Computed values

We ran r²SCAN on K4CuSe3 in I4/m (treated as non-magnetic) and found that its calculated energy band gap is 0.0 eV.
When BaMnO2 in Pna2_1 is calculated with r2SCAN+U+rVV10, the mean atomic volume is 18 A^3/atom.
We ran r2SCAN+rVV10 on cubic LiZnSb and found that its bulk modulus is 53 GPa.
We ran r²SCAN on AlH3 in R-3c and found that its formation enthalpy is -0.1 eV per atom. Experiment gives it a formation enthalpy of -11.4 kJ/mol, or -0.0295 eV/atom.
When LiAgCdO2 in C2/m is calculated with r2SCAN+rVV10, the net spin moment is 0.0 μB per atom.
We ran r2SCAN+U on KCoF4 in C2/m and found that its mean atomic volume is 15 A^3/atom.
When Cu3Ru4O12 in Im-3 is calculated with r²SCAN, the modulus of rigidity is 109 GPa and the E is 284 GPa.
We ran r²SCAN on Ti4SnB4S in R3m and found that its bulk modulus is 177 GPa.
We ran constrained RPA (on r2SCAN's bands without spin) on TiCl3 in C2/m and found that its J_H (cRPA, frontier d bands) is 0.42 eV, its ion-to-ion electron-transfer cost over the orbitals' spread due to hopping is 3.16, its correlation strength U/W of the frontier d bands from constrained RPA is 4.62 and its on-site Coulomb repulsion U in the frontier d bands from constrained RPA is 4.2 eV.
We ran PBEsol on La3Ni10H17 in P-31m and found that its mean atomic volume is 9 A^3/atom.
We ran PBE on Nd2MgSiO6 in P21/c and found that its mass density is 6.53 g/cc and its decomposition energy ΔE_d (compound minus competing phases) is 69 meV atom⁻¹.
We ran r²SCAN on La3TlAs in P6_3/mmc and found that its formation enthalpy is -0.9 eV per atom.
We ran HSE06 on LaTaO4 in Pmma and found that its calculated smallest direct gap is 4.34 eV and its mass density is 7.94 g/cc.
When Cs2LiMn3F12 in R-3m is calculated with r²SCAN, the formation enthalpy is -3.0 eV per atom.
We ran a learned potential, on a structure that the potential relaxed and DFT didn't on Rb3Ni5O10 in P1 and found that its volume after relaxation with a machine-learning interatomic potential instead of DFT is 12.76 A^3/atom, its E_f (MLIP energy and geometry, not DFT-relaxed) is -1.235 eV per atom and its MLP-predicted formation energy with respect to competing phases for a structure relaxed by the MLP only, without DFT is 6 meV atom⁻¹.
We ran r2SCAN+U on Ca2TaMoO6 in P21/m and found that its calculated smallest direct gap is 2.44 eV.
We ran PBEsol on LiAc2TaO6 in P21/c and found that its mass density is 9.27 g/cc.
We ran PBEsol on CaCdSi2O4(OH)4 in P1 and found that its net spin moment is 0.0 μB per atom.
When ordered InCr3Se2.5S3.5 in Imm2 is calculated with r²SCAN, the mass density is 4.46 g/cc and the decomposition energy ΔE_d (compound minus competing phases) is 23 meV atom⁻¹.
We ran HSE06 on GaRhI6 in Fdd2 and found that its calculated smallest direct gap is 2.20 eV.
We ran r2SCAN+rVV10 on Mn4O3Se in P-4m2 and found that its mass density is 4.90 g/cc and its cohesive energy E_c is 4.77 eV per atom.
We ran r²SCAN on Mn3Ni8Cu2Ga3 in Pmmm and found that its site magnetic moment (max.) is 3.65 μ_B, its magnetization is 0.90 T, its abs((N_↑ − N_↓)/(N_↑ + N_↓)) at E_F is 1 % and its magnetic energy difference ΔE = E_other − E_FM (lowest-energy other order) is 71 meV per magnetic atom.
When TaSbO4 in C2/c is calculated with r²SCAN, the mean atomic volume is 14 A^3/atom. Experimentally, TaSbO4 (Pnna) has a volume of 13.37 Å³/atom (diffraction).
We ran HSE06 on RbLuW2O8 in P-3m1 and found that its net spin moment is 0.0 μB per atom.